Calculated properties

rhombohedral LuN2Ti (R-3m, no. 166) by HSE03 => V/N 11.1 A^3/atom
tetragonal CaGe2MgPt (I-4m2, no. 119) by r2SCAN+SOC => V/N 19.2 A^3/atom
monoclinic CCa2GeOs2Si (Cm, no. 8) by PET-OMat-S (machine-learned potential) => V/N 18.0 A^3/atom
orthorhombic B2Mn2Rh (Cmmm, no. 65) by HSE06 hybrid DFT => V/N 10.6 A^3/atom
tetragonal CoGe2HfV2 (I4mm, no. 107) by PET-OMat-S (machine-learned potential) => V/N 15.3 A^3/atom
CsTlBa2Br6 (R3) by r2SCAN-L => V/N 44.7 A^3/atom
rhombohedral F6KRu (R-3, no. 148) by HISS => V/N 22.8 A^3/atom
monoclinic GaNa3O8P2 (C2/m, no. 12) by SevenNet-0+D3(BJ) (machine-learned potential) => V/N 11.1 A^3/atom; vs lab value: GaNa3O8P2 (P-1): volume 12.20 Å³/atom (293 K, diffraction)